First-principles data

With HSE12s, we obtain for a two-dimensional structure of Sn4Se3Te (biaxial in-plane strain ε = +0.75%) a theoretical energy band gap of 1.49 eV.

Calculations on orthorhombic AgZn5 in Cmmm, orthorhombic with HSE12s (remark: without LO-TO splitting) yield a highest optical phonon frequency at Γ of 168 cm-1.

Calculations on tetragonal Ta4Al3 in I4/mmm, tetragonal with r²SCAN yield an enthalpy of formation of -0.15 eV per atom.

With LDA, we obtain for cubic HfCu4Cd in F-43m, cubic a density of states N(E) averaged over approximately EF ± 0.2 eV of 0.145 states/eV per atom.

Calculations on monoclinic Al3GaBP5 in Cm, monoclinic (uniaxially strained by -1% along [001]) with HSE06 yield an atomic volume of 18.4 Å³/atom.

With B3LYP, we obtain for rhombohedral CdAlPS in R3m, rhombohedral an atomic volume of 23.3 Å³/atom.

With PBEsol, we obtain for Fe8Co3Pt2Ni3 in Amm2 a net magnetization of 1.76 Bohr magnetons per atom.

With LDA (VWN), we obtain for tetragonal WSiSe in P4/nmm, tetragonal a density of states N(E) averaged over approximately EF ± 0.2 eV of 0.389 states/eV per atom.

With AK13, we obtain for orthorhombic SrBiCuS2Se in Cmcm, orthorhombic (remark: doubtful) a hole effective mass mh* harmonically averaged over directions of 2.899 mₑ.

Calculations on monoclinic CsTlIn2ICl3 in Cm, monoclinic with PBEsol yield a ⟨ε∞⟩ of 5.125 and a directionally averaged long-wavelength refractive index of 2.264.

Calculations on orthorhombic NbMoTi2O8 in C222, orthorhombic ((001)-plane biaxial strain: -4.5%, cell clamped out of plane) with PBEsol (remark: doubtful: the average over energy may be far from the value at the Fermi level itself, and can even change the other way) yield a density of states N(E) averaged over approximately EF ± 0.4 eV of 0.427 states/eV per atom.

With PBEsol, we obtain for orthorhombic disodium disulfide in Cmce, orthorhombic (+2.25% [100]/[010] shear strain) (remark: doubtful: it relaxed to a cell whose proportions differ from the given one's by over 8%) a conduction-band effective mass of 0.56 mₑ.

Calculations on cubic Co21B6Sn2 in Fm-3m, cubic with r²SCAN yield an a-axis length of 10.51 Å, a crystal density of 8.801 g/cm3 and a mean nearest-neighbour distance of 2.122 Å. In experiments on it, a = 10.601 Å (Cr23C6 type (tau)).

Calculations on InAlAs2 in P3m1 (-2% biaxial strain in the (11-20) plane) with LAK yield a strain energy per atom of 9.255 meV atom⁻¹ and an average in-plane stress (σxx + σyy)/2 (tensile > 0) of -2.786 GPa.

Calculations on hexagonal MoPt7 in P-6m2, hexagonal with SevenNet-l3i5 (machine-learned potential) yield an atomic volume of 15.7 Å³/atom.

With rVV10, we obtain for C24H12Cl4N4O2S8 in P-1 (at 2 GPa) (remark: without LO-TO splitting) a highest optical phonon frequency at Γ of 3212 cm-1.

Calculations on cubic CsVN2 in Fd-3m, cubic (uniaxially strained by -0.5% along [110]) with PET-OMat-S+D3(BJ) (machine-learned potential) yield an atomic volume of 18.2 Å³/atom.

With PBEsol, we obtain for KNiO6I in P312 (+2.4% uniaxial strain along [0001]) (remark: doubtful) a hole effective mass mh* harmonically averaged over directions of 4.470 mₑ.

With PBEsol, we obtain for monoclinic FeCoPd4Ni10 in C2/m, monoclinic (uniaxially strained by -1% along [010]) a density of states N(E) averaged over approximately EF ± 0.4 eV of 1.274 states/eV per atom, a spin polarization P close to the Fermi level of -51.69 %, a largest local spin magnetic moment μ_spin of 2.720 μB, a strain energy per atom of 0.772 meV atom⁻¹ and a σ (uniaxial, tension positive) of -2.105 GPa.

With r²SCAN, we obtain for hexagonal CaAgAs in P6_3mc, hexagonal an elastic modulus C33 of 54.08 GPa, an elastic modulus C44 of 30.41 GPa, a VRH Poisson's ratio of 0.262, an aggregate compressional wave velocity VP of 4.201 km/s, a transverse sound velocity vt of the polycrystalline aggregate of 2.386 km/s and a ΘD (elastic) of 280.8 K. Measurements on CaAgAs (P-62m) find a Debye temperature of 278 K (single crystal, calorimetric, low-temperature Cp/T fit with T^3 and T^5 terms).

With rVV10, we obtain for triclinic C10H12Br2CuN4O2 in P-1, triclinic an atomic volume of 10.6 Å³/atom. Measurements on it find a volume of 10.84 Å³/atom (123 K, diffraction).

Calculations on MgSn3N4 in I4/mmm with MACE-MPA-0 (machine-learned potential) yield an elastic modulus C44 of 54.88 GPa, a VRH Poisson's ratio of 0.319, an aggregate compressional wave velocity VP of 5.401 km/s, a transverse sound velocity vt of the polycrystalline aggregate of 2.785 km/s and a ΘD (elastic) of 392.3 K.

Calculations on tetragonal Ti5W4Al in P4/mmm, tetragonal with PBEsol yield an atomic volume of 15.6 Å³/atom.

Calculations on tetragonal Mg2BiI in P4/mmm, tetragonal with r²SCAN yield an elastic modulus C44 of 24.71 GPa.

Calculations on hexagonal Y3PdIn5 in P-62m, hexagonal (uniaxially strained by +0.75% along [1-100]) with HISS yield a density of states N(E) averaged over approximately EF ± 0.2 eV of 0.235 states/eV per atom, a strain energy per atom of 0.474 meV atom⁻¹ and a σ (uniaxial, tension positive) of 0.832 GPa.

With r²SCAN, we obtain for Ti2NbVSi4 in Pmmm an a-axis length of 3.517 Å, a unit cell dimension b of 4.382 Å, a unit cell dimension c of 7.465 Å, a crystal density of 5.080 g/cm3, a mean nearest-neighbour distance of 2.543 Å and a d_min(Si–first shell) of 2.519 Å.

Calculations on trigonal CuScSe2 in P3m1, trigonal with HSEsol yield a theoretical Eg^dir of 2.239 eV and a hole effective mass mh* harmonically averaged over directions of 0.403 mₑ.

With MACE-MPA-0 (machine-learned potential), we obtain for L12 Fe3Pt (+0.5% biaxial strain parallel to (111)) an atomic volume of 13.2 Å³/atom. Experiment gives unstrained Fe3Pt (Pm-3m) a volume of 12.97 Å³/atom (diffraction).

With r²SCAN, we obtain for orthorhombic Ta3Ru3Pd2 in Pmmm, orthorhombic (-2.25% biaxial strain parallel to (100)) an a-axis length of 3.954 Å, a unit cell dimension b of 3.863 Å, a unit cell dimension c of 7.864 Å, a crystal density of 14.64 g/cm3, a mean nearest-neighbour distance of 2.692 Å and a d_min(Ta–first shell) of 2.632 Å.

With HSE06, we obtain for orthorhombic hafnium(IV) selenide in Pca2_1, orthorhombic a crystal density of 8.248 g/cm3, a mean nearest-neighbour distance of 2.633 Å, an a-axis length of 6.648 Å, a unit cell dimension b of 6.338 Å, a unit cell dimension c of 6.430 Å and a mean first-shell distance at the Se site of 2.731 Å. Measurements on HfSe2 (P-3m1) find a density of 7.46 g/cm³.

With PET-OMat-S (machine-learned potential), we obtain for Ag2CuAl9 in C2/m a compression modulus of 79 GPa.

Calculations on orthorhombic Tl3AgH4 in Imm2, orthorhombic (at the lattice parameters of Cs3AgH4) with PBEsol yield a hole effective mass mh* harmonically averaged over directions of 0.484 mₑ.